Computed values

| compound | space group | observed | functional | atomic volume [Å³/atom] |
|---|---|---|---|---|
| Pt | No. 225 | volume 15.09 Å³/atom (diffraction) | r²SCAN | 15.3 |